Computed values

Crystal  Symmetry  System  Method  Remark  Volume per atom [Å^3/atom]  measured
Si6C5Ge  Cm  +1.6% uniaxial strain along [001]  CHGNet 0.3.0 (machine-learned potential)  -  12  -
Mn-Pd-Fe compound Mn<sub>3</sub>PdFe<sub>3</sub>  R3, No. 146  -  GGA-PBEsol  doubtful  11  -
hexagonal WSi<sub>2</sub>  P6<sub>4</sub>22, No. 181  -  PET-OMAD-S (machine-learned potential)  -  13  WSi2 (I4/mmm): volume = 13.48 Å³/atom (diffraction)
AgAlZr2O6  P4/mmm  -  MACE-MPA-0 (machine-learned potential)  -  14  -
Sr2RuTaO6  P4/mmm  +0.8% biaxial strain in the (001) plane  SevenNet-0 (machine-learned potential)  -  13  -
orthorhombic LaTaO<sub>4</sub>  -  -1.2% biaxial strain parallel to (001)  GGA-PBE  -  14  unstrained LaTaO4 (Cmc21): volume = 13.61 Å³/atom (diffraction)
NaMgBO3  C2/c  -  GGA-PBE  -  11  volume = 10.02 Å³/atom (295 K, diffraction)
3R-TaS<sub>2</sub>  R3m, No. 160  under 2 GPa pressure  r2SCAN+D3(BJ)  -  19  TaS2 (Fmm2) at ambient pressure: volume = 35.06 Å³/atom (diffraction)
Au-Ga compound AuGa<sub>2</sub>  Fm-3m, No. 225  -  GGA-PBE  -  20  volume = 18.57 Å³/atom (diffraction)
ordered Fe<sub>2</sub>Al<sub>0.5</sub>Ga<sub>0.5</sub>O<sub>4</sub>  F-43m, No. 216  -  GGA-PBEsol  -  10  -
Y2CaSe4  P3m1  at 1.5 GPa  GGA-PBEsol  -  33  -
Mn<sub>2</sub>ZrGeO<sub>6</sub>  R3, No. 146  -  MACE-MPA-0 (machine-learned potential)  -  12  -
LiAlPI  P6<sub>3</sub>mc, No. 186  -  GGA-PBEsol  -  26  -
W  Im-3m, No. 229  -  GFN1-xTB (tight binding)  -  17  volume = 15.85 Å³/atom (diffraction)
GaB<sub>2</sub>N<sub>2</sub>As  P3m1, No. 156  under 10 GPa pressure  PET-OMat-S (machine-learned potential)  -  10  -
Ag-Pb compound AgPb<sub>3</sub>  I4/mmm, No. 139  -0.75% biaxial strain parallel to (100)  GGA-PBE  -  29  -